Calculated properties

Experiment gives Rh (fcc, Fm-3m) a work function of 4.75 eV (polycrystal). According to GGA-PBE, a (311) slab of fcc rhodium metal (17.1 Å thick layer) has a WF of 4.8 eV.
According to GGA-PBEsol, a neutral Te antisite on the Bi site (site 1 of 3) in a sheet of Bi3SbTe6 (simulation box of 20 atoms) has a thickness d from the bottommost to the topmost atom of 7.527 angstrom, a mean radial displacement of the defect's first coordination shell (positive outward) of 0.017 angstrom and a largest atomic shift in the host crystal of 0.427 angstrom.
At the r2SCAN meta-GGA level, a (001) slab of RuNiGe2 in P2_1/m (6.3 Å thick layer) shows a DOS within ~0.2 eV of EF of 0.464 states/eV per atom.
At the DFT-LDA level, a (001) slab of Fe2Ni3 in Immm (6.3 Å thick layer) shows a WF of 4.6 eV.
At the GGA-PBE level, a (11-20) slab of SrCuP in P6_3/mmc (4.1 Å thick layer) shows a VBM depth below vacuum of 3.4 eV.
Experiment gives bulk TiSi2 (Fddd) a band gap of 0 eV (a metal, no gap). At the r2SCAN meta-GGA level, a (100) slab of C54 titanium disilicide in Fddd (3.6 Å thick layer) shows a computed energy band gap of 0.0 eV.
According to PBE+D3, a (11-20) slab of MgHgZn3S5 in R3m (5.8 Å thick layer) (remark: doubtful: it includes the strain energy of another functional's geometry) has a surface formation energy of 0.7 J m⁻².
According to GGA-PBEsol, Ga4Al4P7As in P3m1 has an a-axis length of 3.867 angstrom and a cell parameter along the c axis of 25.45 angstrom.
At the GGA-PBE level, a (0001) slab of hexagonal close-packed lutetium (10.9 Å thick layer) shows an average nearest-neighbor distance of 3.370 angstrom, a separation of the film's two opposite outermost atomic planes of 8.152 angstrom and a smallest interatomic separation of 3.370 angstrom.
At the DFT-LDA level, a Br atom occupying a Te lattice site (next to 3 Au and 1 In) in AuInTe2 in R3m (site fraction 1/14) (remark: doubtful: it includes the strain energy of another functional's geometry) shows a substitution energy E_sub of -0.3 eV.
According to GGA-PBE, a (111) slab of Cu3Au-type MnNi3 (8.1 Å thick layer) has a DOS within ~0.2 eV of EF of 1.148 states/eV per atom, a spin polarisation in the vicinity of the Fermi level of -15.17 % and a max. atomic spin moment ms of 3.550 μ_B.
At the rSCAN level, an isolated sheet of ordered FeS0.5Se0.5 in P4mm (N = 4 layers) (remark: doubtful) shows a WF of 4.9 eV.
At the GGA-PBE level, a (111)-oriented slab of Sc (scandium) (~8 Å thick, outermost Sc replaced by Ti) shows a total magnetic moment per atom of 1.3 μB/atom.
According to rev-vdW-DF2, a neutral vacant Sb site (site 1 of 2) in GeBi2Sb2Te7 in P3m1 (simulation box of 36 atoms) (remark: doubtful) has a net spin magnetic moment per cell of 0.363 μ_B and a max. atomic spin moment ms of 0.039 μ_B.
According to GGA-PBE, the (10-11) surface of MgAl4 in R-3m (5.0 Å film) (remark: doubtful) has a DOS within ~0.2 eV of EF of 0.462 states/eV per atom.
At the optB86b-vdW level, a neutral vacant Pb site in PbS (lead(II) sulfide) in I4/mmm (+2.25% biaxial (001) strain, 32-atom supercell, Pb-rich conditions) (remark: doubtful: it includes the strain energy of another functional's geometry) shows a ΔEf of 3.0 eV.
According to rev-vdW-DF2, an isolated sheet of CdPSe3 in R-3 (1-layer-thick film) has a computed direct band gap of 1.564 eV.
According to HSE06@PBE, a neutral vacant O site (site 4 of 4) in TaAsO5 in Pnma (simulation box of 28 atoms) has a computed largest Eg near the Fermi energy of 4.550 eV and a computed occupied-unoccupied gap of 4.550 eV.
At the r2SCAN meta-GGA level, the (100) surface of Cu3Al in Pmmn (6.3 Å film) shows an average nearest-neighbor distance of 2.555 angstrom, a separation of the film's two opposite outermost atomic planes of 4.348 angstrom and a smallest interatomic separation of 2.534 angstrom.
According to GGA-PBE, YSc2AlN4 in R3m has a Hill shear modulus of 121.4 GPa, a VRH Young's modulus of 301.1 GPa, a C11 of 364.2 GPa, a C12 of 121.8 GPa and a C13 of 88.16 GPa.
According to MACE-MPA-0 (machine-learned potential), Fe3CoB4 in Pmn2_1 has a Hill shear modulus of 159.0 GPa, a VRH Young's modulus of 395.6 GPa and a max. Γ phonon freq. (computed cell) of 722.7 1/cm.
In the lab, Ti (P63/mmc) shows a mean surface energy of 1.7 J/m². At the GGA-PBE level, a (111) slab of fcc titanium (9.5 Å thick layer) shows a surface formation energy of 1.8 J m⁻².
At the GGA-PBE level, SrCaTi2O6 in I-42m (remark: doubtful: it includes the strain energy of another functional's geometry) shows an E_form of -3.1 eV atom⁻¹.
According to GGA-PBEsol, a neutral As antisite on the P site (site 2 of 3) in Ga6P3AsSb2 in Pm (simulation box of 24 atoms) has a mean radial displacement of the defect's first coordination shell (positive outward) of 0.059 angstrom and a largest atomic shift in the host crystal of 0.072 angstrom.
Measurements on MgTa2O6 (P42/mnm) find an optical gap of 4.28 eV (at an unstated temperature, from the absorption edge in transmission, on a single crystal). According to GGA-PBEsol, a (001) slab of MgTa2O6 (magnesium tantalate) in P4_2/mnm (4.6 Å thick layer) has a computed energy band gap of 1.6 eV.
According to GGA-PBEsol, a neutral vacant Cl site in LiAgCl2 in R-3m (simulation box of 28 atoms) has a net spin magnetic moment per cell of 0.925 μ_B and a max. atomic spin moment ms of 0.108 μ_B.
At the GGA-PBEsol level, a (111) slab of L12 TaCo3 in Pm-3m (6.2 Å thick layer) shows a WF of 5.1 eV.
According to r2SCAN meta-GGA, a (010) slab of NbTiO4 in Cmmm (3.4 Å thick layer) has a WF of 5.3 eV.
According to RPBE, a (010) slab of ordered Sn0.5Si0.5O2 in Cmmm (6.5 Å thick layer) (remark: doubtful: it includes the strain energy of another functional's geometry) has a surface formation energy of 0.7 J m⁻².
Experimentally, MoS2 (P63/mmc) has an electron affinity of 4 eV. At the GGA-PBEsol level, an isolated sheet of 3R-molybdenum disulphide (N = 4 layers) (remark: doubtful) shows a CBM depth below vacuum of 4.4 eV.
At the GGA-PBE level, a N atom occupying a B lattice site in AlB2-type hafnium diboride (+1.6% biaxial strain in the (0001) plane, 1/16 doping) (remark: doubtful: it includes the strain energy of another functional's geometry) shows a substitution energy E_sub of 3.7 eV.
According to GGA-PBEsol, an Ag atom occupying a Ni lattice site (next to 4 Ni and 6 Si) in CoNi3Si4 in Pmn2_1 (with 16.7% silver) has a DOS within ~0.4 eV of EF of 0.280 states/eV per atom.